Calculated properties

| Formula | Space group | Case | Theory | Volume [A^3/atom] | experiment |
|---|---|---|---|---|---|
| MoSi2-type AlCr2 | - | - | r2SCAN meta-GGA | 12 | - |
| lutetium gold germanide LuAuGe | P63mc, hexagonal | - | AM05 | 20 | volume = 19.68 Å³/atom (diffraction) |
| Ni4GeSi3 | P21/m, monoclinic | - | TPSS | 12 | - |
| wurtzite SiGe | P63mc, hexagonal | +2.4% [11-20] uniaxial strain | r2SCAN meta-GGA | 22 | - |
| Zn2PBr | R3m | - | vdW-DF-cx | 24 | - |
| AgCo2Al6 | P4/mmm | at 4 GPa | DFT (PBE) | 16 | - |
| Ru4Ge3Si | R3 | -1% biaxial strain in the (11-20) plane | DFT (PBE) | 14 | - |
| KPbCl3 | Pm-3m | - | DFT (PBEsol) | 35 | - |
| magnesium cadmium zinc sulfide MgCd2ZnS4 | Pmmm, orthorhombic | under 9 GPa pressure | r2SCAN meta-GGA | 17 | - |
| hafnium zirconium niobium nitride Hf4Zr2NbN7 | C2/m, monoclinic | +3% [001] uniaxial strain | DFT (PBE) | 12 | - |
| tungsten platinum sulfide WPtS4 | P2/m, monoclinic | - | DFT-LDA | 18 | - |
| titanium tantalum carbide TiTaC2 | P4/mmm, tetragonal | - | PET-OMAD-S (machine-learned potential) | 10 | - |
| strontium monoxide | P63/mmc, hexagonal | wurtzite input cell | rigid-ion Morse (force field) | 21 | SrO (Fm-3m): volume = 17.01 Å³/atom (diffraction) |
| potassium bismuth disulfide | R-3m, rhombohedral | - | DFT (PBE) | 28 | volume = 27.18 Å³/atom (293 K, diffraction) |
| barium gallium tantalum oxide Ba4GaTaO8 | C2/m, monoclinic | +3.6% [100] uniaxial strain | DFT (PBE) | 17 | - |
| FePO3 | R3m, rhombohedral | biaxially strained by -0.5% in the (0001) plane | DFT (PBEsol) | 12 | - |